First-principles data

Crystal & Symmetry & System & Functional & Remark & Result & experiment \\
\hline
dolomite CaMgC$_{2}$O$_{6}$ & - & - & DFT (PBEsol) & - & C$_{33}$ 110.8 GPa; C$_{44}$ 41.06 GPa; VRH Poisson's ratio 0.295; longitudinal sound velocity v$_{l}$ (polycrystalline) 7.398 km/s; shear sound speed (polycrystalline) 3.990 km/s; θ$_{D}$ from the mean sound velocity 603.2 K & C33 113 GPa (dolomite, 298 K), C44 39.8 GPa (dolomite, 298 K), Poisson's ratio 0.295 (dolomite), longitudinal speed of sound 7.372 km/s (trigonal, 298 K, Hill average from measured single-crystal stiffnesses, ultrasonic pulse), transverse speed of sound 4.23 km/s (dolomite), Debye temperature 602.5 K (single crystal, 298 K, from elastic constants, Hill average from single-crystal elastic constants, ultrasonic pulse) \\
Ti$_{2}$RuAl & P3m1 & - & PET-MAD-S 1.6 (machine-learned potential) & - & volume per atom 16 Å³ per atom & - \\
Ru3Cu & P-6m2 & - & DFT (PBEsol) & - & product of resistivity and electron mean free path, averaged over directions 6.369 10⁻¹⁶ Ω m²; ρ$_{0λ}$ within the basal plane 5.463 10⁻¹⁶ Ω m²; c-axis resistivity–mean free path product 9.524 10⁻¹⁶ Ω m²; VRH Poisson's ratio 0.291; longitudinal sound velocity v$_{l}$ (polycrystalline) 6.260 km/s; shear sound speed (polycrystalline) 3.397 km/s & - \\
KTiS$_{2}$ & P$\bar{3}$m1 & - & WC & without LO-TO splitting & highest optical phonon frequency at Γ 397 cm⁻¹ & - \\
zinc-blende GaP & F-43m & - & LAK & - & volume per atom 21 Å³ per atom & volume 20.24 Å³/atom (diffraction) \\
InAlO3 & R3m & +2.4% biaxial strain in the (0001) plane & r2SCAN meta-GGA & - & m$_{e}$* 0.28 m₀ & - \\
half-Heusler MgPdSb & - & - & DFT (PBEsol) & - & volume per atom 21 Å³ per atom & - \\
C15 CaIr$_{2}$ & - & - & DFT (PBEsol) & - & average DOS within approximately ±0.2 eV of the Fermi level 0.949 states/eV per atom; direction-averaged Drude plasma frequency 3.605 eV; product of resistivity and electron mean free path, averaged over directions 11.85 10⁻¹⁶ Ω m² & - \\